How well do first-principles methods describe In2Si2O7 (C2/m)?

### Volume
| source | value | notes |
|---|---|---|
| HSE06 | 11.98 Å³/atom | calculated |
| r2SCAN+D4 | 11.95 Å³/atom | calculated |
| the RPA on the volume (on r2SCAN's orbitals) | 11.98 Å³/atom | calculated |
| PBEsol | 12.05 Å³/atom | calculated |
| r2SCAN | 11.99 Å³/atom | calculated |
| TM | 12.1 Å³/atom | calculated |
| PBE0 | 11.97 Å³/atom | calculated |
| LDA | 11.74 Å³/atom | calculated |
| CHGNet 0.3.0 (machine-learned potential) | 12.38 Å³/atom | calculated |
| vdW-DF3-opt1 | 12.03 Å³/atom | calculated |
| AM05 | 12.18 Å³/atom | calculated |
| PBE | 12.42 Å³/atom | calculated |
| SOGGA | 12 Å³/atom | calculated |
| PW91 | 12.44 Å³/atom | calculated |
| lab | 11.89 Å³/atom | 300 K, diffraction |

### Highest zone-center phonon (calculated without LO-TO splitting)
| source | value | notes |
|---|---|---|
| PBE0 | 1156 cm⁻¹ | calculated |
| SOGGA | 1132 cm⁻¹ | calculated |
| PBEsol | 1131 cm⁻¹ | calculated |
| r2SCAN | 1153 cm⁻¹ | calculated |
| r2SCANh | 1166 cm⁻¹ | calculated |
| PET-OMAD-S (machine-learned potential) | 1126 cm⁻¹ | calculated |
| PBE | 1102 cm⁻¹ | calculated |
| PET-MAD-S 1.6 (machine-learned potential) | 1123 cm⁻¹ | calculated |
| vdW-DF-cx | 1083 cm⁻¹ | calculated |
| PET-OMat-S+D3(BJ) (machine-learned potential) | 1129 cm⁻¹ | calculated |
| HSE06 | 1156 cm⁻¹ | calculated |
| lab | 1175 cm⁻¹ | infrared spectroscopy |

### Density
| source | value | notes |
|---|---|---|
| PBE0 | 5.02 g/cm³ | calculated |
| derived from the RPA on the volume (on r2SCAN's orbitals) | 5.01 g/cm³ | calculated |
| B3LYP | 4.9 g/cm³ | calculated |
| PBEsol | 4.982 g/cm³ | calculated |
| r2SCAN+rVV10 | 5.05 g/cm³ | calculated |
| r2SCANh | 5.05 g/cm³ | calculated |
| r2SCAN | 5.01 g/cm³ | calculated |
| PBE | 4.835 g/cm³ | calculated |
| HSE06 | 5.01 g/cm³ | calculated |
| LDA | 5.119 g/cm³ | calculated |
| lab | 5112 kg/m³, or 5.112 g/cm³ | - |